DFT results

Zr<sub>4</sub>N<sub>4</sub>BrClI<sub>2</sub> (Ama2) / PET-OMat-S+D3(BJ) (machine-learned potential) / volume 23 Å3/atom
TaRh (P4/nmm) / PET-OMat-S (machine-learned potential) / volume 16 Å3/atom
CoGa<sub>2</sub>O<sub>6</sub> (Pnnm) / PBEsol / volume 10 Å3/atom
ZrRuSi (Pnma), -1.2% [001] uniaxial strain / SevenNet-0 (machine-learned potential) / volume 16 Å3/atom; vs lab value: unstrained ZrRuSi (P-62m): volume 15.78 Å³/atom (diffraction)
CdMg<sub>3</sub>S<sub>3</sub>Se (Amm2) / PBEsol / volume 24 Å3/atom
Ni5PbAs (P4/mmm) / r2SCAN / volume 13 Å3/atom
CsPrCdSe3 (Cmcm), -3% biaxial strain in the (001) plane / MACE-MPA-0 (machine-learned potential) / volume 33 Å3/atom; vs lab value: unstrained CsPrCdSe3 (Cmcm): volume 32.43 Å³/atom (153 K, diffraction)
PtCo2Pd (P3m1) / PET-OMat-S (machine-learned potential) / volume 13 Å3/atom
Cu<sub>2</sub>ZnSnS<sub>4</sub> (Fmm2) / LDA / volume 19 Å3/atom; vs lab value: Cu2ZnSnS4 (I-4): volume 20.02 Å³/atom (293 K, diffraction)
Ba2In2P2O (I4/mmm) / r2SCAN / volume 25 Å3/atom
La<sub>2</sub>Sn<sub>2</sub>O<sub>7</sub> (Fd-3m) / PBEsol / volume 14 Å3/atom
CoPd<sub>4</sub>Ni<sub>2</sub>Cu (P4mm), under biaxial strain of +2% in the (001) plane / PBEsol / volume 13 Å3/atom
InSnO<sub>3</sub> (P-31m) / SevenNet-0 (machine-learned potential) / volume 18 Å3/atom
PbSn<sub>2</sub>MgTe<sub>4</sub> (Pmm2) / r2SCAN / volume 32 Å3/atom
CH<sub>3</sub>GeNO (Pnma), P = 4 GPa / r²SCAN+D3(BJ) / volume 10 Å3/atom
CuIn<sub>5</sub> (P4/mmm), under biaxial strain of -4.5% in the (100) plane / LDA / volume 21 Å3/atom
WO3 (Pm-3m) / AM05 / volume 14 Å3/atom; vs lab value: WO3 (P21/c): volume 13.22 Å³/atom (diffraction)
TaCo<sub>4</sub>Al<sub>5</sub> (P4/mmm), under biaxial strain of +1% in the (001) plane / MACE-MPA-0 (machine-learned potential) / volume 13 Å3/atom
Al<sub>2</sub>STe<sub>2</sub> (Imm2) / WC / volume 28 Å3/atom
CsGeI<sub>2</sub>Br (Pmmm) / PBEsol+D3(BJ) / volume 35 Å3/atom
BeHg4S5 (R3m) / r2SCAN / volume 24 Å3/atom
Cu<sub>2</sub>CdSnSeTe<sub>3</sub> (P1) / r2SCAN / volume 29 Å3/atom
orthorhombic PdGe / HSE06 / volume 16 Å3/atom; vs lab value: volume 15.75 Å³/atom (diffraction)
ZrTaV6 (Amm2) / HSEsol / volume 15 Å3/atom
SbI<sub>2</sub> (C2/m) / rev-vdW-DF2 (remark: doubtful) / volume 39 Å3/atom
In<sub>3</sub>Se (Imm2) / HSE06 / volume 27 Å3/atom
TiMo<sub>2</sub>Se<sub>2</sub>Te<sub>4</sub> (P3m1) / r²SCAN+rVV10 / volume 25 Å3/atom
TaW7 (P4/mmm), +2% biaxial strain in the (100) plane / PBEsol / volume 16 Å3/atom
Au<sub>5</sub>Cd<sub>4</sub> (I4/mmm) / PET-MAD-S 1.6 (machine-learned potential) / volume 19 Å3/atom
MgS<sub>2</sub> (Pa-3) / PBEsol / volume 19 Å3/atom
C4H12Cl2CoN20 (P4nc), at 4 GPa / HSE06 / volume 9 Å3/atom; vs lab value: C4H12Cl2CoN20 (P4nc) at ambient pressure: volume 10.23 Å³/atom (153 K, diffraction)
KAgRuCl6 (P312) / r2SCAN / volume 28 Å3/atom